## silicon in C2/m, +1.6% biaxial strain in the (001) plane, other dimensions held
r²SCANh results
remark: doubtful: the step to a band edge, which was taken from another method's bands, may not hold here
computed energy gap: 0.79 eV
expt.: unstrained Si (diamond cubic, Fd-3m): band gap 1.17 eV (0 K, literature experimental gap versus temperature)

## Cd₂SeTe in R3m
MACE-MPA-0 (machine-learned potential) results
formation energy from the elements: -0.55 eV per atom

## ZnTl₂Br₄ in P2₁
DFT (LDA) results
computed smallest direct gap: 3.084 eV

## body-centered cubic platinum
TPSS results
density of states within about 0.2 eV of the Fermi energy: 0.950 states/eV per atom
mean Fermi velocity ⟨vF⟩: 6.959 10⁵ m/s

## Mo₃TaS₆Se₂ in Imm2, +2% uniaxial strain along [100]
r²SCAN+D3(BJ) results
remark: doubtful
density of states within about 0.4 eV of the Fermi energy: 0.222 states/eV per atom

## VTaO₅ in P2/m
DFT-HSE06 results
computed energy gap: 1.55 eV

## ZrTi₃O₈ in Pmm2, on the lattice of Hf3ZrO8
HSEsol results
computed smallest direct gap: 3.449 eV

## MoRe₂O₉ in P4/mmm, -3% uniaxial strain along [110], other dimensions held
MACE-MPA-0 (machine-learned potential) results
ΔE vs. the undeformed cell: 14.46 meV atom⁻¹
stress along the uniaxial loading direction (positive for tension): -11.55 GPa

## SnGaInMgN₄ in Pm
DFT-r2SCAN results
formation energy from the elements: -0.39 eV per atom

## AuAg₂Mg in Fm3̄m
r²SCAN+rVV10 results
remark: doubtful: it includes the strain energy of another functional's geometry
formation energy from the elements: -0.20 eV per atom

## tungsten
DFT-PBEsol results
single-crystal elastic constant C44: 151.6 GPa
expt.: C44 161 GPa (bcc, single crystal, 298 K)

## ReMo₂S₆ in P3m1
DFT-PBE results
computed energy gap: 0.00 eV